Computed values

At the GAM level, In4Ag3CdLa4Mg4 (P-43m) shows a DOS near E_F (about ±0.4 eV) of 0.781 states/eV per atom.
At the r²SCAN+D3(BJ) level, GaB7N8 (Imm2) shows a CBM effective mass of 0.62 m₀.
At the PET-MAD-S 1.6+D3(BJ) (machine-learned potential) level, Al2In2Li4Se3S5 (P1) shows a bulk modulus B_0 of 43 GPa.
At the r²SCAN level, Bi3La4Te (Cmmm) shows an average volume per atom of 36 Å³/atom.
At the r²SCAN level, Mg2BaSi2O7 (C2/c) (+4.5% biaxial strain in the (001) plane) shows an average volume per atom of 14 Å³/atom. When unstrained Mg2BaSi2O7 (C2/c) is measured, the volume is 13.19 Å³/atom (diffraction).
At the PET-OMat-S (machine-learned potential) level, InAlBSb3 (Cm) (Cm order with 57% unlike pairs) shows an average volume per atom of 28 Å³/atom.
At the r²SCAN level, Fe2LaC2 (I4/mmm) shows a c33 of 236.5 GPa, a c44 of 58.10 GPa, an isotropic Poisson ratio (VRH) of 0.281, a longitudinal sound speed in the polycrystalline material of 6.104 km s⁻¹, a transverse sound velocity v_t of the polycrystalline aggregate of 3.368 km s⁻¹ and a Θ_D (elastic) of 483.9 K.
According to HSE, Hf3B4 (Immm) (at 15 GPa) has a calculated electronic band gap of 0.0 eV.